DFT results

crystal & symmetry & system & lab value & method & remark & bulk modulus [GPa] \\
\hline
Cu6AlGe & P4/mmm & - & - & PET-OMat-S (machine-learned potential) & - & 125 \\
Ti2Ir2Co2ZnAl & P-4m2 & - & - & DFT (r2SCAN) & - & 200 \\
Mn3CrCoGe3 & P6_322 & - & - & MACE-MPA-0 (machine-learned potential) & - & 113 \\
FePtNiSi3 & Pmm2 & - & - & DFT (PBEsol) & - & 192 \\
KInF3 & R3 & - & - & PET-MAD-S 1.6+D3(BJ) (machine-learned potential) & - & 31 \\
MnFe3Co2Ni2 & Amm2 & - & - & MACE-MPA-0 (machine-learned potential) & - & 135 \\
Ti2MoGe6 & C222 & on the lattice of V2MoGe6 & - & DFT (PBEsol) & - & 182 \\
Ru3PtNi2 & Cmmm & - & - & SevenNet-0 (machine-learned potential) & - & 232 \\
Fe3Co5Pd2 & P3m1 & - & - & PET-OMat-S (machine-learned potential) & - & 71 \\
SmAgGe & Cmc2_1 & - & - & PET-OMat-S (machine-learned potential) & - & 74 \\
Mg2LuBiO6 & R3 & - & - & DFT (PBEsol) & - & 135 \\
Mg4ZnSe5 & R3m & - & - & PET-OMAD-S (machine-learned potential) & - & 49 \\
Ga7AlN4P4 & P3m1 & - & - & PET-OMat-S (machine-learned potential) & - & 98 \\
NbPt2Co & P4/mmm & - & - & DFT (PBEsol) & - & 276 \\
Mn3Fe7Co2Pd2 & P4mm & - & - & SevenNet-l3i5 (machine-learned potential) & - & 248 \\
beta-indium monoselenide & - & relaxed from P63/mmc & InSe (γ, R3m): bulk modulus = 24 GPa (single crystal, single-crystal XRD) & r2SCAN+D3(BJ) & - & 27 \\
HfNbCSi & R3m & - & - & MACE-MPA-0 (machine-learned potential) & - & 160 \\
magnesium boron nitride & P4/mmm & - & - & DFT (PBEsol) & - & 121 \\
W8Pt & I4/mmm & - & - & DFT (PBEsol) & - & 314 \\
Sc5Ag4Cd & P4/mmm & - & - & DFT (PBEsol) & - & 88 \\
copper & Fm-3m & - & bulk modulus = 138 GPa (293 K, 99.9% purity) & DFT-LDA & - & 187 \\
Ru3Ga2B2 & Cmmm & - & - & DFT (PBEsol) & - & 246 \\
NdSiO & C2/m & - & - & SevenNet-0 (machine-learned potential) & not the ground state & 74 \\
D022 trinickel aluminide & - & - & Ni3Al (Pm-3m): bulk modulus = 173.9 GPa (single crystal) & DFT (r2SCAN) & - & 202 \\
UAgAl & P6_3/mmc & - & - & SevenNet-l3i5 (machine-learned potential) & - & 95 \\
FeZn7 & Fm-3m & - & - & MACE-MPA-0 (machine-learned potential) & - & 89 \\
Ti5Mo2 & I4/mmm & - & - & SevenNet-l3i5 (machine-learned potential) & doubtful: it relaxed to a cell whose proportions differ from the given one's by over 8% & 134 \\
IrCu15 & P-6m2 & - & - & SevenNet-0 (machine-learned potential) & - & 148 \\
Zr2GeC MAX phase & - & - & - & hybrid DFT (HSE06) & - & 154 \\
cation-ordered rock-salt lithium orthoniobate & - & - & - & DFT (PBEsol) & - & 101 \\
Ag3VSSe3 & R3m & - & - & HSE12s & - & 19 \\
RePd12 & Im-3 & - & - & GFN1-xTB (tight binding) & - & 132 \\